At the r²SCAN+D3(BJ) level, trigonal VMoS2Se2 (space group No. 156) (under an applied pressure of 1 GPa) (remark: without LO-TO splitting) shows a highest Γ-point phonon frequency of 441 1/cm.
According to PET-OMat-S (machine-learned potential), hexagonal Cd4PdSr (space group No. 187) has a formation energy from the elements of -0.3 eV atom⁻¹.
At the r2SCAN level, orthorhombic ordered Cs0.5Rb0.5Mg0.5Cd0.5P (space group No. 25) shows a D_calc of 4.051 g/cm3, a mean NN distance of 2.963 Å, an average distance from Mg to its 4 nearest neighbors of 2.686 Å and an average distance from Cd to its 4 nearest neighbors of 2.686 Å.
At the PET-MAD-S 1.6+D3(BJ) (machine-learned potential) level, HgZn4S4Te (space group R3m) shows a single-crystal elastic constant C44 of 21.17 GPa, a Poisson's ratio (Hill) of 0.328, a longitudinal sound velocity v_l (polycrystalline) of 4.310 km s⁻¹, a polycrystalline shear wave velocity of 2.182 km s⁻¹ and a Debye temperature from elastic constants of 259.4 K.
Experimentally, MgSiN2 (wurtzite-type superstructure, orthorhombic, Pna21) has a band gap of 5.6 eV (powder, X-ray absorption and emission spectroscopy). According to PBEsol, chalcopyrite magnesium silicon nitride has a theoretical band gap of 3.4 eV.
At the r2SCAN level, orthorhombic Pd3Pt (space group No. 65) shows an intrinsic resistivity at 300 K of 11 uOhm cm.
According to HSE06, trigonal Pb2CdSe3 (space group No. 164) (remark: without LO-TO splitting) has a highest Γ-point phonon frequency of 156 1/cm.
According to PBEsol, orthorhombic ordered Zn0.5Hg0.5S (space group No. 31) (biaxial ε_∥ = -1.5%, (001) plane) has an energy relative to the unstrained structure of 2.132 meV per atom and a mean in-plane stress σ_∥ (positive = tensile) of -0.809 GPa.
According to TM, tetragonal NbLaS4 (space group No. 88) has a formation energy from the elements of -1.4 eV atom⁻¹.
At the MACE-MPA-0+D3(BJ) (machine-learned potential) level, monoclinic Cd2BaRb2O4 (space group No. 12) (lattice parameters set to Cs2BaCd2O4 values) shows a lowest Γ-point phonon frequency excluding acoustic modes (imaginary reported as negative) of 48.23 1/cm.
At the r2SCAN level, tetragonal Pt2Hf2Ca (space group No. 139) shows a lowest Γ-point phonon frequency excluding acoustic modes (imaginary reported as negative) of 109.8 1/cm.
According to PBEsol, tetragonal ZnPdPtSc (space group No. 119) has a Debye temperature from elastic constants of 307.2 K.
At the TASK level, orthorhombic ordered In0.5Ga0.5P0.5As0.5 (space group No. 25) shows a theoretical minimum vertical band gap of 1.393 eV.
At the r2SCAN level, Sc2CrN3 (space group C2/m) shows a volume of 11 Å³ per atom.
According to SevenNet-0 (machine-learned potential), hexagonal AlRuTa (space group No. 189) has a single-crystal elastic constant C44 of 36.70 GPa, a Poisson's ratio (Hill) of 0.414, a longitudinal sound velocity v_l (polycrystalline) of 4.617 km s⁻¹, a polycrystalline shear wave velocity of 1.772 km s⁻¹ and a Debye temperature from elastic constants of 238.4 K.
At the r2SCAN level, tetragonal Al3Fe2Mn (space group No. 123) (under an applied pressure of 8 GPa) shows a magnetic moment of 0.5 μB/atom.
According to rSCAN, trigonal Ti2WTa2C5 (space group No. 156) (lattice parameters set to Ta2WMo2C5 values) has a density of states within about 0.2 eV of the Fermi energy of 0.500 states/eV per atom.
At the HSE06 level, Mg2PtCu (space group Cmmm) (on the lattice of Mg2PtPd) shows a density of states within about 0.2 eV of the Fermi energy of 0.264 states/eV per atom.
In experiments on unstrained VPt3 (Pm-3m), the saturation moment per atom is 0.025 μB (4.2 K, high-field magnetization to 150 kOe). According to PBEsol, VPt3 (space group Pm-3m) (+1.5% uniaxial strain along [001]) (remark: doubtful) has a magnetic moment of 0.3 μB/atom.
According to PBEsol, orthorhombic Ga3AgSr2 (space group No. 25) has a density of states within about 0.2 eV of the Fermi energy of 0.563 states/eV per atom, a direction-averaged ω_p of 4.516 eV and a direction-averaged ρλ of 15.13 10⁻¹⁶ Ω m².
According to PBEsol, 2H-cuprous aluminate has a lowest Γ-point phonon frequency excluding acoustic modes (imaginary reported as negative) of 74.58 1/cm.
At the PBEsol level, tetragonal ordered Zr0.5Ti0.5N (space group No. 123) shows a formation energy from the elements of -1.8 eV atom⁻¹.
According to HSE06, Nb2GaAl3 (space group R-3m) (at 6 GPa) (remark: without LO-TO splitting) has a highest Γ-point phonon frequency of 569 1/cm.
At the SevenNet-0 (machine-learned potential) level, tetragonal Ba4SbBiO (space group No. 107) (remark: without LO-TO splitting) shows a highest Γ-point phonon frequency of 208 1/cm.
According to r²SCAN+rVV10, monoclinic MoHfTe4 (space group No. 3) has a theoretical band gap of 0.0 eV.
At the LDA level, tetragonal SnSrK2Te4 (space group No. 121) (+1.5% strain applied along the [100] axis) shows a volume of 34 Å³ per atom.
According to PBEsol+D3, rhombohedral AlZnAsSe (space group No. 160) (biaxial ε_∥ = -0.5%, (0001) plane) has a volume of 22 Å³ per atom.
At the PBEsol level, orthorhombic Ag2KCl3 (space group No. 71) shows a formation energy from the elements of -0.9 eV atom⁻¹.
At the r2SCAN level, triclinic NbZnLaCaO6 (space group No. 1) (remark: doubtful) shows a conduction-band effective mass of 1.65 m_0.
At the PET-OMat-S (machine-learned potential) level, rhombohedral PbSrNa2I6 (space group No. 146) shows a formation energy from the elements of -1.3 eV atom⁻¹.
According to PBEsol, cubic BiAuCaSr (space group No. 216) has a theoretical band gap of 0.2 eV.
At the PET-OMat-S (machine-learned potential) level, orthorhombic Ba3BrCl5 (space group No. 38) shows a formation energy from the elements of -2.6 eV atom⁻¹.